Computed values

FeAl (space group Pm-3m)
functional: r²SCAN+D4
elastic constant C33: 271 GPa
elastic constant C44: 113 GPa
elastic constant C66: 151 GPa

EuIrGe₃ (space group I4mm)
functional: PBE
lattice constant a: 4.456 Å
lattice constant c: 10.139 Å
lab value: a = 4.43, c = 10.041 Å (tetragonal BaNiSn3-type, powder XRD)

beta-Ga2O3 (space group C2/m), on the r2SCAN+rVV10 structure
functional: r2SCAN
electronic permittivity: 3.76
lab value: electronic permittivity = 3.57 (β)

neodymium(III) telluride (space group Pnma)
functional: PBE
lattice constant a: 12.369 Å
lattice constant b: 4.437 Å
lattice constant c: 12.018 Å
lab value: a = 12.186, b = 4.387, c = 11.869 Å (153 K, diffraction, on the paper's own axes)

delafossite PdCrO₂
functional: vdW-DF3-opt2
formation energy: -1.52 eV/atom

NaSb (space group P2₁/c)
functional: rVV10
lattice constant a: 6.802 Å
lattice constant b: 6.379 Å
lattice constant c: 12.522 Å
cell angle β: 117.06 degrees
lab value: a = 6.8, b = 6.34, c = 12.48 Å (experimental cell quoted from Crystal Structures 1, on the paper's own axes)

CaZn₂ (space group Imma)
functional: OFR2
volume: 20.0 Å³/atom

chalcopyrite copper gallium telluride
functional: r²SCAN+D4
bulk modulus: 57 GPa
lab value: bulk modulus = 44 GPa (chalcopyrite)

spinel zinc gallate
functional: r²SCAN+rVV10
isotropic shear modulus: 87.1 GPa
isotropic Young's modulus: 229 GPa
isotropic Poisson's ratio: 0.312
elastic constant C11: 276 GPa
elastic constant C12: 166 GPa
elastic constant C13: 166 GPa
lab value: Young's modulus = 227 GPa (polycrystal)

Ti₂AlN MAX phase
functional: PBE+D3
longitudinal speed of sound: 8.76 km/s
transverse speed of sound: 5.39 km/s
Debye temperature: 757 K
lab value: longitudinal speed of sound = 8553 m/s (211 MAX phase), transverse speed of sound = 5.328 km/s (polycrystal, resonant ultrasound spectroscopy), Debye temperature = 692 K (211 MAX phase, calorimetric)

CdIn2S4 (space group Fd-3m)
functional: LAK
formation energy: -0.90 eV/atom

huebnerite manganese tungstate
functional: r²SCAN+U
volume: 11.6 Å³/atom
lab value: volume = 11.58 Å³/atom (diffraction)

scacchite (manganese(II) chloride)
functional: r2SCAN
lattice constant a: 3.687 Å
lattice constant c: 18.157 Å
lab value: a = 3.711, c = 17.59 Å (scacchite, rhombohedral)

chalcopyrite silver indium sulfide
functional: r2SCAN
volume: 24.6 Å³/atom
lab value: volume = 24.16 Å³/atom (diffraction)

EuO (space group Fm-3m)
functional: BEEF-vdW, with its ensemble's spread
formation energy: -2.81 eV/atom
lab value: formation enthalpy = -590 kJ/mol

orthorhombic palladium diselenide (space group Pbca), r²SCAN-relaxed geometry
functional: r²SCANh
theoretical band gap: 0.90 eV
lab value: band gap = 0.4 eV (powder, resistivity)

orthorhombic silicon phosphide (space group Cmc2₁)
functional: vdW-DF3-opt2
lattice constant a: 3.524 Å
lattice constant b: 20.567 Å
lattice constant c: 13.473 Å
lab value: a = 3.526, b = 20.563, c = 13.666 Å (single crystal, 293 K, single-crystal X-ray diffraction, on the paper's own axes)

Gd₅Si₃ (space group P6₃/mcm)
functional: AM05
magnetic moment: 4.62 μB/atom

rock salt uranium monoxide
functional: AM05
spin moment of U: 1.40 μB

zinc molybdate (space group P-1)
functional: r2SCAN
volume: 14.4 Å³/atom
lab value: volume = 14.27 Å³/atom (diffraction)

lithium tungstate-I
functional: RPBE
formation energy: -2.22 eV/atom
lab value: formation enthalpy = -1603 kJ/mol

Gd(NO₃)(OH)₂ (space group P2₁)
functional: RPBE
remark: it relaxed far from the starting structure
lattice constant a: 6.645 Å
lattice constant b: 3.840 Å
lattice constant c: 8.372 Å
cell angle β: 94.79 degrees

Ag₈SnSe₆ (space group Pmn2₁), r²SCAN-relaxed geometry
functional: PBE0
remark: it relaxed far from the starting structure
theoretical band gap: 1.43 eV
lab value: band gap = 0.8 eV (powder, optical absorption)

LuNi (space group Pnma)
functional: PET-OMat (a learned potential that was trained on PBE), at its own relaxed structure and not DFT's
volume: 18.6 Å³/atom